Computed values

- Mo$_2$Si$_8$TaW in I$\bar{4}$m2, +2% equibiaxial strain in (001): GGA-PBE (remark: doubtful: the average over energy may be far from the value at the Fermi level itself, and can even change the other way) near-Fermi-level density of states (DOS, window half-width ≈ 0.4 eV) 0.253 states/eV per atom
- BGeIn in P6$_3$/mmc: GGA-PBE V/N 19 Å³/atom
- CaSrSn2O6 in Amm2: MACE-MPA-0+D3(BJ) (machine-learned potential) ΔH$_f$ -2.4 eV atom⁻¹
- GeO$_8$Si$_3$ in Pmmm, pressure: 5 GPa: GGA-PBEsol effective mass of electrons 0.44 m_e
- Fe$_3$Li$_2$O$_8$Te in P6$_3$mc, +0.75% equibiaxial strain in (0001): GGA-PBE magnetic moment 1.0 μB per atom
- Al2AsSb in P-4m2: GGA-PBEsol V/N 26 Å³/atom
- rhombohedral bismuth selenide in R$\bar{3}$m: PET-OMat-S+D3(BJ) (machine-learned potential) V/N 28 Å³/atom [experiment: volume 28.38 Å³/atom (diffraction)]
- Fe3Ni6GeSi2 in P-3m1: GGA-PBEsol ΔH$_f$ -0.3 eV atom⁻¹
- Ge$_3$O$_9$SnTi$_2$ in P4/mmm: GGA-PBE V/N 12 Å³/atom
- AlGa$_3$O$_6$ in Cm, uniaxial [010] strain of +2%: HSE06@PBE (remark: doubtful: the step to a band edge, which was taken from another method's bands, may not hold here) computed band gap 4.4 eV [experiment: Al0.5Ga1.5O3 (alloy, monoclinic beta, C2/m): band gap 5.15 eV (film, XPS energy loss onset)]
- Mn$_2$STe in Pm, uniaxial [100] strain of +1.5%: GGA-PBEsol (remark: doubtful) lattice parameter along the a axis 6.482 Å
- platinum diselenide, two-dimensional crystal, same cell size and shape as PtS$_2$: GGA-PBEsol valence band maximum below the vacuum level 5.3 eV
- IrAgCu4 in Pm: SevenNet-l3i5 (machine-learned potential) G$_{Hill}$ 41.08 GPa, Young's modulus E in the Hill approximation 113.5 GPa
- Ba$_2$FeMnO$_6$ in P4/mmm: HSE magnetic moment 0.7 μB per atom
- W2SSe3 in P21/m: r2SCAN+D3(BJ) mass per unit volume 8.835 g/cm3, ⟨d$_{NN}$⟩ 2.467 Å, lattice parameter along the a axis 5.653 Å, unit-cell parameter b 3.266 Å, unit cell dimension c 12.96 Å, β (conventional cell) 90.41 °
- Ge$_2$LaMnPt in P4/nmm: GGA-PBE ΔH$_f$ -0.6 eV atom⁻¹